DFT results

Compound & Space group & System & measured & Method & Remark & Result \\
\hline
manganic fluoride & C2/c & - & density = 3.701 g/cm³ (monoclinic, VF3 type, powder, 291 K, X-ray diffraction) & r2SCAN+U & - & mass density 3.67 g/cm3; energy above the lowest-energy combination of other phases -82 meV/atom \\
spinel ZnIn2O4 & Fd-3m & gap: HSE06, wavelength: 589, thickness: 500 & - & r²SCAN & - & calculated Kane parameter E$_p$ for the transition across the lowest direct bandgap 0.00 eV \\
SnS2 & Fdd2 & - & - & HSE06, with r2SCAN's spin-orbit correction & - & calculated absorber energy bandgap (E$_g$) in the photodiode 3.17 eV \\
Fe$_2$La$_2$Te$_5$ & Cmc2$_1$ & - & - & r²SCAN & - & bulk elastic modulus 52 GPa \\
PtRb$_3$O$_4$ & I4/mmm & (0 0 1) surface plane & - & r²SCAN & may be polar & γ$_{surf}$ 0.54 J m-2 \\
Al$_3$Ti$_2$Hf$_3$ & R$\bar{3}$m & (01$\bar{1}$8) surface plane & - & r²SCAN & - & γ$_{surf}$ 1.84 J m-2 \\
GaHf$_3$C & Cmcm & (0 1 0) surface plane & - & r²SCAN & - & work function φ 4.88 eV \\
Na3CuTe2 & Pnma & - & - & AMSET without the carriers' screening of phonons (r2SCAN's bands fitted to HSE06's, with spin-orbit coupling) & - & fraction of hole scattering due to polar phonons in the pure crystal at 600 K 89 %; p-type power factor anisotropy at 600 K (AMSET, best-axis peak over worst-axis value at the same doping) 224.2; AMSET best-axis power factor S²σ at optimal hole doping at 600 K 27.6 μW/(cm K²); AMSET electrical conductivity at 600 K for a hole concentration of 10¹⁹ cm⁻³ 9 S/cm; AMSET-calculated mobility at 600 K for a hole concentration of 10¹⁹ cm⁻³ 6 cm2/V·s \\
Ru$_3$Mg$_2$O$_8$ & C2/m & - & - & HSE06 & - & calculated bandgap 1.06 eV \\
RhTa$_2$Hf$_2$ & I4/mmm & - & - & r²SCAN & - & formation energy -0.37 eV per atom \\
Ga$_2$InN$_3$ & Cmc2$_1$ & - & Ga2InN3 (alloy, P63mc): electronic permittivity = 5.48 (film, NIR-UV spectroscopic ellipsometry) & r2SCAN with independent particles and G0W0's gap & - & polarization-dependent absorption edge shift 0.03 eV; independent-particle electronic dielectric constant 5.41; photovoltaic efficiency limit for an absorber thickness of 500 nm 15.6 %; optical absorption coefficient α at 589 nm 0.00 per μm \\
Mn$_9$Cu$_6$O$_{20}$ & C2/m & - & - & r2SCAN+U & - & formation energy -1.57 eV per atom \\